Computed values

Sr3Ti3O8 (Pmma) was studied in r2SCAN (remark: the magnetic order is undecided), where its maximum magnetic moment on an individual atom equals 0.13 Bohr magnetons, its magnetisation μ_0M equals 0.03 T, its magnitude of the spin polarization at the Fermi level equals 40 % and its E(lowest non-FM order) − E(FM) equals 2 meV per magnetic atom.
a V3SbO10(112) slab (P4/n) was studied in r²SCAN+rVV10, where its VBM depth below vacuum equals 8.4 eV.
Within r2SCAN, a HfZrO(100) slab (P21/c) is found to have an E_surf of 1.9 J/m^2.
Mn2Ti3SnO12 (Cmm2) was studied in r²SCANh, where its maximum magnetic moment on an individual atom equals 2.56 Bohr magnetons, its magnetisation μ_0M equals 0.00 T and its E(lowest non-FM order) − E(FM) equals -2 meV per magnetic atom.
Within r2SCAN, Ba2AuInO4 (P4/mmm) is found to have an average screening-induced shift of the oxygen 1s level of 1.25 eV.
Ba2CdNbO6 (Fm-3m) was studied in r2SCAN, where its mass per unit volume equals 6.50 g/cc, its energy above the lowest-energy combination of other phases equals 82 meV/atom, its cohesion energy equals 5.44 eV per atom and its electronic density of states at the Fermi level N(E_F) equals 0.35 per eV per atom.
Within HSE06+D3, boron monoselenide (BSe) (R3m) is found to have a calculated minimum direct band gap of 3.87 eV, a calculated band gap with SOC of 2.40 eV, a mass per unit volume of 4.82 g/cc and an energy above the lowest-energy combination of other phases of 27 meV/atom.
Within r2SCAN, rock salt scandium monoselenide (Fm-3m) (spin-orbit: if heavy) is found to have an α²F-weighted log-average phonon energy from r2SCAN, including any correction for SOC of 8.0 meV, a clean-limit London penetration depth (r2SCAN, with any spin-orbit correction) of 51 nm, a r2SCAN superconducting coherence length in the clean limit, including any spin-orbit correction of 31 nm and a superconducting gap variation across the Fermi surface (r2SCAN, SOC-corrected where applicable) of 62 %.
Within r2SCAN, Bi8TiF6 (Pmmn) is found to have a mass per unit volume of 7.44 g/cc and a cohesion energy of 3.50 eV per atom.
tetragonal lead titanium oxide (P4mm) was studied in G0W0 with spin-orbit coupling, where its calculated band-gap energy equals 3.3 eV.
Within HSE06, ordered CuBTe0.25Se1.75 (P1) (remark: without LO-TO splitting) is found to have a highest optical phonon frequency at Γ of 635 cm⁻¹.
ordered Cs0.5K0.5I (P4/nmm) was studied in r²SCAN+rVV10, where its E_form equals -1.7 eV per atom.
Within r2SCAN, Ti3GeN2 (P63/mmc) is found to have an average volume per atom of 12 Å3/atom.
Within r2SCAN, PtGaAl (F-43m) is found to have a total magnetic moment per atom of 0.0 μ_B/atom.
Within r²SCAN+U, MnTiSiO5 (P-1) is found to have a total magnetic moment per atom of 0.0 μ_B/atom.
LiCuBe6Al (I41md) was studied in r2SCAN, where its r2SCAN logarithmically averaged phonon energy ħω_log equals 45.1 meV, its λ_L (clean limit, r2SCAN) equals 48 nm, its ξ_0 (clean limit, r2SCAN) equals 1031 nm and its r2SCAN product λ⟨ω²⟩ of EPC constant and mean square phonon frequency equals 1165 meV².
Within DD-r²SCANH with spin-orbit coupling, MgIn3SnP5 (P21) is found to have a calculated band-gap energy of 1.9 eV.
Within r²SCAN, with independent particles, SrThOs4Si4 (P4/mmm) is found to have a 193 nm k value of the film of 2.02, a 193 nm refractive index (RI) of the film of 1.90 and a thickness giving an optical density (OD) of 3 at a wavelength of 193 nm of 53 nm.
Within r2SCAN, MgMnS2 (P-4m2) is found to have a total magnetic moment per atom of 0.0 μ_B/atom.
Within HSE06, InTaO2F2 (P4/mmm) is found to have a high-frequency dielectric constant ε_∞ of 3.87, a lowest optical phonon frequency at Γ of -88 cm⁻¹ and a top of the phonon spectrum at Γ with the LO–TO correction applied of 790 cm⁻¹.
Sn3TaO8 (Immm) (wavelength: 633, thickness: 10) was studied in r2SCAN, where its lowest principal plasma energy equals 0.92 eV, its ratio of the second-largest to the largest principal plasma energy equals 0.99, its optical reflectance for 633 nm light equals 8 %, its −Re(ε)/Im(ε) at a wavelength of 633 nm equals 0.00, its L* equals 33 and its a* (+ red, − green) equals 1.
an AlTi4N3(10-10) slab (P63/mmc) was studied in r2SCAN, where its E_vac − E_F equals 3.5 eV.
Within r2SCAN, Ba13GeO14 (P21/m) is found to have an E_form of -2.7 eV per atom.
Within r2SCAN, Mg2Ni9Ga8 (P6/mmm) is found to have a ħω_p (r²SCAN) of 4.58 eV, a r2SCAN resistivity of a square wire of width 8 nm at 300 K of 11.7 μΩ-cm, an electrical resistivity due to phonon scattering at 77 K, calculated with Ziman's formula and the r2SCAN functional of 1.29 μΩ-cm, a Drude relaxation time at 300 K (r2SCAN) of 26.4 fs, a temperature coefficient of the phonon-limited resistivity at 300 K in r2SCAN of 0.366 % per K and a resistivity anisotropy ρ_max/ρ_min of 6.19.
Within r²SCAN+rVV10, a PbHfS3(100) slab (Pnma) is found to have an E_surf of 0.7 J/m^2.
As measured, HfO2 (phase not stated) has a thermal conductivity of 1.14 W/(m K) (298 to 698 K). Within Boltzmann equation in PET-MAD, on a structure that the potential relaxed and DFT didn't, hafnium dioxide (HfO2) (I41/amd) (temperature: 300) is found to have a directionally averaged lattice contribution to the thermal conductivity at 300 K (MLFF + BTE) of 13.24 W/m·K, a highest principal lattice thermal conductivity at 300 K from the Peierls–Boltzmann equation with a machine-learned force field of 16.06 W/m·K, a smallest principal value of the MLIP-based BTE lattice thermal conductivity tensor at 300 K of 7.58 W/m·K, a ratio of κ_L along the most conductive direction to that along the least conductive at 300 K (Boltzmann transport, ML interatomic potential) of 2.12, an isotropic average of κ_l at 300 K in the absence of isotopic disorder (MLFF-based Boltzmann transport calculation) of 13.28 W/m·K and a mean relative phonon linewidth at 300 K (BTE, machine-learning potential) of 1.65 %.
In experiments on PbNb2O6 (R3m), the volume is 13.62 Å³/atom (diffraction). Within r²SCANh, rhombohedral lead niobate (R3m) is found to have an average volume per atom of 14 Å3/atom.
Si7C8P (F-43m) was studied in r2SCAN, where its total magnetic moment per atom equals 0.0 μ_B/atom.
a PrIr2Si2(001) slab (Pnma) was studied in r2SCAN, where its E_vac − E_F equals 3.7 eV.
Within r2SCAN, LaBiTeO6 (P212121) (temperature: 300) is found to have a κ_L along c at 300 K (r2SCAN-BTE) of 1.45 W/m·K.
SnSbSeSF (C2/m) was studied in HSE06+D3, where its E_form equals -0.9 eV per atom.
Within r²SCAN+D4, Hf2TeO6 (P21/c) is found to have a shear elastic modulus of 60 GPa and a Young modulus of 154 GPa.